WMoO₆ in P6/mmm was studied in PET-OMat-S (machine-learned potential), where its c44 equals 57.28 GPa, its Hill-averaged Poisson ratio equals 0.231, its longitudinal sound speed in the polycrystalline material equals 7.732 km/s, its aggregate shear-wave velocity V_S equals 4.574 km/s and its elastic Debye temperature θ_D equals 606.1 K.
InN was studied in MACE-MPA-0+D3(BJ) (machine-learned potential), where its c44 equals 48.44 GPa, its Hill-averaged Poisson ratio equals 0.313, its empirically predicted hardness H_V equals 7.752 GPa, its longitudinal sound speed in the polycrystalline material equals 5.284 km/s, its aggregate shear-wave velocity V_S equals 2.755 km/s and its elastic Debye temperature θ_D equals 365.6 K. Experimentally, it has a nanoindentation hardness of 8.8 GPa (295 K, nanoindentation on the basal faces) and a Debye temperature of 660 K (calorimetric, fit over narrow temperature range, heat capacity Debye fit). Experimentally, InN (P63mc) has a C44 of 55 GPa (film, grazing-incidence inelastic x-ray scattering).
Within DFT (r2SCAN), Mo is found to have a c44 of 107.6 GPa. Measurements on it find a C44 of 111 GPa (single crystal, 298 K).
CoNi₄Pd₅ in P-6m2 was studied in PET-OMat-S (machine-learned potential), where its c44 equals 47.13 GPa, its Hill-averaged Poisson ratio equals 0.353, its longitudinal sound speed in the polycrystalline material equals 4.974 km/s, its aggregate shear-wave velocity V_S equals 2.374 km/s and its elastic Debye temperature θ_D equals 335.3 K.
Within PET-OMAD-S (machine-learned potential), Pb3ZnS2Se2 in I4/mmm is found to have a c44 of 11.41 GPa, a Hill-averaged Poisson ratio of 0.320, a longitudinal sound speed in the polycrystalline material of 3.321 km/s, an aggregate shear-wave velocity V_S of 1.708 km/s and an elastic Debye temperature θ_D of 194.9 K.
Within PET-OMat-S (machine-learned potential), Sr₂ZrCrO₆ in P4/mmm is found to have a c44 of 81.07 GPa.
Co₄NiSi₁₀ in I4/mmm was studied in PET-OMat-S (machine-learned potential), where its c44 equals 81.03 GPa, its Hill-averaged Poisson ratio equals 0.325, its longitudinal sound speed in the polycrystalline material equals 7.156 km/s, its aggregate shear-wave velocity V_S equals 3.645 km/s and its elastic Debye temperature θ_D equals 519.2 K.
ThPt₃ in Pm-3m was studied in DFT-PBEsol, where its c44 equals 52.95 GPa, its Hill-averaged Poisson ratio equals 0.375, its longitudinal sound speed in the polycrystalline material equals 3.851 km/s, its aggregate shear-wave velocity V_S equals 1.724 km/s and its elastic Debye temperature θ_D equals 219.8 K.